DFT results

Calculations on NiBi₂PbO₆ in R3 with PBEsol0 yield a maximum local spin moment of 1.695 Bohr magnetons.
With PBE, we obtain for CoNiSb₆ in C2/m a maximum local spin moment of 0.000 Bohr magnetons.
With PBE0, we obtain for MgMnSe₂ in P-4m2 a maximum local spin moment of 4.451 Bohr magnetons.
With PBE, we obtain for ZnMnSe₂ in R3m (on the lattice of CdMnSe2) a maximum local spin moment of 4.272 Bohr magnetons.
With PBE+U, we obtain for Rb3Fe2F7 in I4/mmm a maximum local spin moment of 3.770 Bohr magnetons.
With r2SCAN, we obtain for MgCoO₂ in Cm a maximum local spin moment of 2.557 Bohr magnetons.
With PBE, we obtain for Mg₂Co₃O₅ in I-4m2 (at 12 GPa) a maximum local spin moment of 2.344 Bohr magnetons.
Calculations on PFeNi2O6 in R3 with PBE yield a maximum local spin moment of 1.439 Bohr magnetons.
Calculations on Ca₂Fe₂SiO₇ in P2₁ with PBE+U yield a maximum local spin moment of 4.210 Bohr magnetons.
With r2SCAN, we obtain for Rb₂V₂Sb₂O₇ in P-3m1 a maximum local spin moment of 1.740 Bohr magnetons.
In the lab, MnGa2O4 (Fd-3m) shows an ordered moment of 3.6 μB (spinel, for Mn, Mn2+ on tetrahedral A sites, neutron diffraction). With vdW-DF-cx, we obtain for MnGa2O4 in Fd-3m a maximum local spin moment of 4.484 Bohr magnetons.
With PBE+U, we obtain for FeNb₂VO₈ in Imm2 a maximum local spin moment of 4.290 Bohr magnetons.
Measurements on unstrained NiF2 (rutile, P42/mnm) find an ordered moment of 2 μB (for Ni). With PBE+U, we obtain for rutile nickel fluoride (+1.6% biaxial strain in the (001) plane) a maximum local spin moment of 1.811 Bohr magnetons.
With PBE, we obtain for MnRu₃Si₃ in Pnma a maximum local spin moment of 1.760 Bohr magnetons.
With PBE, we obtain for CuSiO₃ (copper metasilicate) in Ibam a maximum local spin moment of 0.647 Bohr magnetons.
Calculations on Ba₄Ni₉In₁₃ in P-6m2 with PBE yield a maximum local spin moment of 0.000 Bohr magnetons.
With HSEsol, we obtain for Rb2MnF6 in Fm-3m (+1.6% biaxial strain in the (111) plane, other dimensions held) a maximum local spin moment of 2.897 Bohr magnetons.
With HSE06, we obtain for Cs2AgCrCl6 in P-3m1 (+1% uniaxial strain along [11-20]) a maximum local spin moment of 3.014 Bohr magnetons.
With PBEsol, we obtain for BaFe₂S₄ in P6₃22 (-2% uniaxial strain along [11-20]) a maximum local spin moment of 2.677 Bohr magnetons, an E(ε) − E(0) of 1.448 meV per atom and a σ (uniaxial, tension positive) of -0.860 GPa.
With r2SCAN, we obtain for Cd₄MnSe₅ in R3m (at 2 GPa) a maximum local spin moment of 4.406 Bohr magnetons.
Calculations on Sr3Mn2O6 in R-3c with r2SCAN yield a maximum local spin moment of 4.420 Bohr magnetons.
Calculations on ilmenite-type manganese metastannate with PBE yield a maximum local spin moment of 4.435 Bohr magnetons.
In experiments on BaMnO3 (P63/mmc), the ordered moment is 1.31 μB (for Mn, 1.7 K, neutron powder diffraction). With PBEsol, we obtain for 2H-barium manganite in P6₃/mmc (remark: not the ground state) a maximum local spin moment of 2.681 Bohr magnetons.
With PBE+U, we obtain for BaBVO₅ in P3₂21 a maximum local spin moment of 0.000 Bohr magnetons.
Calculations on AgCrZrS4 in P2/m with r2SCAN yield a maximum local spin moment of 3.005 Bohr magnetons.
With r2SCAN, we obtain for Li₂Fe₃SbO₈ in Cc a maximum local spin moment of 4.110 Bohr magnetons.
With PBE+U, we obtain for GdLaNi7 in R-3m a maximum local spin moment of 6.950 Bohr magnetons.
With PBE+SOC, we obtain for NbV in Pm-3m (on the lattice of NbW) (remark: doubtful) a maximum local spin moment of 0.000 Bohr magnetons.
As measured, unstrained Li2MgMn3O8 (cation-ordered cubic spinel, P4332) has an ordered moment of 3 μB (powder, for Mn, 1.8 K, SQUID magnetisation isotherm up to 7 T). With PBE, we obtain for Li₂MgMn₃O₈ in R-3m (+2.4% uniaxial strain along [0001]) a maximum local spin moment of 2.875 Bohr magnetons.
Calculations on EuNb₂O₆ in P4/mmm (+1% uniaxial strain along [001]) with PBEsol yield a maximum local spin moment of 6.418 Bohr magnetons, an E(ε) − E(0) of 1.304 meV per atom and a σ (uniaxial, tension positive) of 3.251 GPa.
With r2SCAN, we obtain for MnZnGeO₄ in Pnma a maximum local spin moment of 4.570 Bohr magnetons.
With PBE, we obtain for a freestanding sheet of CdMnCl₄ (+1% uniaxial strain in its plane, at right angles to a shortest lattice vector) a maximum local spin moment of 4.460 Bohr magnetons, an E(ε) − E(0) of 0.332 meV per atom and a uniaxial stress as force per unit width (positive for tension) of 0.261 N/m.